{"formula": "CsGaBiH(11-20) surface", "sg": "P3m1", "case": "11.3 Å thick layer", "xc": "HISS", "calculated Eg (direct) [eV]": 1.841}
{"formula": "Li2TlCl3(010) surface", "sg": "Immm", "case": "5.1 Å thick layer", "xc": "vdW-DF-C09", "calculated Eg (direct) [eV]": 4.635}
{"formula": "ZrSn2S2Se4", "sg": "Cm", "case": "two-dimensional (2D) nanosheet, 1-layer", "xc": "HSE06+D3", "calculated Eg (direct) [eV]": 1.732}
{"formula": "Hf2ZrS3Se3", "sg": "P31m", "case": "two-dimensional (2D) nanosheet, 3-layer-thick film", "xc": "HSE06+D3", "calculated Eg (direct) [eV]": 2.193, "hole effective mass (harmonic mean over directions) [m0]": 0.225}
{"formula": "SnTeS4", "sg": "Pmn21", "case": "sheet, 1 layer", "xc": "HISS", "calculated Eg (direct) [eV]": 1.809, "hole effective mass (harmonic mean over directions) [m0]": 0.477}
{"formula": "BaCaSi", "sg": "Pnma", "case": "(010) surface, 12.5 Å film", "xc": "r2SCAN+D3(BJ)-ATM", "calculated Eg (direct) [eV]": 0.507}
{"formula": "In3Al2P5", "sg": "Cm", "xc": "vdW-DF3-opt1", "calculated Eg (direct) [eV]": 1.354, "expt.": "In3Al2P5 (alloy, P63mc): band gap 2.23 eV (nanostructure, 300 K, photoluminescence)"}
{"formula": "imiterite (Ag2HgS2)", "case": "(010) slab, 11.8 Å thick layer", "xc": "DFT-PBEsol", "calculated Eg (direct) [eV]": 0.516}
{"formula": "ScIn2N3", "sg": "Immm", "case": "(010) surface, 9.3 Å film", "xc": "DFT-HSE06", "calculated Eg (direct) [eV]": 1.584}
{"formula": "Cd3Hg2S4Te(100) surface", "sg": "Imm2", "case": "8.5 Å thick layer", "xc": "HISS", "calculated Eg (direct) [eV]": 1.889}
{"formula": "InGaSe2", "sg": "Imm2", "xc": "r2SCAN-L", "calculated Eg (direct) [eV]": 0.973}
{"formula": "In4AlPSb4", "sg": "Imm2", "xc": "DFT-HSE06", "calculated Eg (direct) [eV]": 0.425}
{"formula": "TiSnPtSe6", "sg": "P312", "case": "two-dimensional (2D) nanosheet, 2-layer-thick film", "xc": "HISS+SOC", "calculated Eg (direct) [eV]": 1.492}
{"formula": "Rb2Te5(001) surface", "sg": "C2/m", "case": "5.1 Å thick layer", "xc": "DFT-HSE06", "calculated Eg (direct) [eV]": 1.345}
{"formula": "K3InBr4(100) surface", "sg": "I4/mmm", "case": "6.5 Å thick layer", "xc": "DFT-HSE06", "calculated Eg (direct) [eV]": 3.909}
{"formula": "SnSi8C(11-20) surface", "sg": "R3m", "case": "5.6 Å thick layer", "xc": "HISS", "remark": "doubtful", "calculated Eg (direct) [eV]": 0.647}